Calculated properties

Task: estimate the r²SCAN, from the optical spectrum result for Nb3Mo4Pd (Im-3m) (wavelength: 633, thickness: 10).
Answer: Drude plasma energy ħω_p 5.81 eV

Task: estimate the r²SCAN+rVV10 result for BaTl2Sb2 (P-6m2).
Answer: magnetic moment per atom 0.00 μB per atom

Task: estimate the DFT-PBEsol result for Sc2PtAg (Fm-3m).
Answer: formation energy from the elements -0.78 eV/atom

Q: What does r²SCAN+rVV10 give for KGe2SbTe4 (R-3m)?
A: The static k value is 181.8.

Q: What does r²SCAN+rVV10 give for Bi13O20 (R3)?
A: The formation energy from the elements is -1.31 eV/atom.

Q: What does DFT-r2SCAN give for YMgPb (I4/mmm)?
A: The formation energy from the elements is -0.57 eV/atom.

Task: estimate the r²SCAN+rVV10 result for ordered Sn0.5Ge0.5Te (R3m).
Answer: lowest optical phonon frequency at Γ 52 1/cm and highest optical phonon frequency for q → 0 including the nonanalytic term 192 1/cm

Task: estimate the DFT-r2SCAN result for Tc5ZnGa3Si6 (C2).
Answer: magnetic moment per atom 0.00 μB per atom

Q: What does DFT-r2SCAN give for ordered PbBr0.5Cl1.5 (P-4m2)?
A: The V/N is 29.9 Å³/atom.

Q: What does DFT-PBE give for CsCl-type CaPd (compare: elements)?
A: The DFT-PBE atomic volume is 22.13 Å³/atom and the energy of formation calculated with the PBE functional is -0.664 eV/atom.

Task: estimate the DFT-PBEsol result for Zr3CN2 (P-3m1).
Answer: mass per unit volume 7.16 g/cm^3 and D(EF) 0.31 per eV per atom

Q: What does a calculation of effective masses (r²SCAN on HSE06's structure, without spin-orbit coupling) give for MgZn2As2 (P-3m1)?
A: The hole effective mass in the lightest direction is 0.77 m_e, the largest principal effective mass of holes is 0.82 m_e, the VB1–VB2 splitting at the VBM is 0.00 eV, the smallest splitting between the lowest and next conduction bands near the conduction band minimum is 1.23 eV, the minimum energy spacing between the highest and second-highest valence bands near the band edge is 0.00 eV and the larger of the average electron and hole effective masses in r2SCAN is 0.80 m_e.

Q: What does DFT-r2SCAN give for ThUB24 (P4/mmm)?
A: The maximum atomic magnetic moment μ_max is 1.22 Bohr magnetons, the saturation magnetisation μ_0M_s is 0.00 T, the magnitude of the spin polarization at the Fermi level is 0.0 % and the energy advantage of parallel spin alignment over the best alternative arrangement is -54 meV per magnetic atom.

Task: estimate the r²SCAN+D3 result for SbBr3 (P212121).
Answer: V/N 34.2 Å³/atom
When it is measured, the volume is 34.39 Å³/atom (diffraction).

Task: estimate the r²SCAN, from the optical spectrum result for ScPt2Al (Fm-3m).
Answer: Drude plasma energy ħω_p 6.45 eV

Q: What does DFT-r2SCAN give for L21 Ni2ZnGe?
A: The mass per unit volume is 8.99 g/cm^3, the energy relative to competing phases is 49 meV/atom, the E_coh is 3.87 eV/atom and the D(EF) is 0.44 per eV per atom.